First-principles data

cubic HfO2 by r²SCAN → longitudinal sound speed in the polycrystalline material 6.380 km/s, aggregate shear-wave velocity VS 3.393 km/s, Debye temperature ΘD from the average sound velocity 513.4 K; vs lab value: HfO2 (P21/c): Debye temperature 484 K (polycrystal, from elastic constants, from sonic-resonance elastic moduli)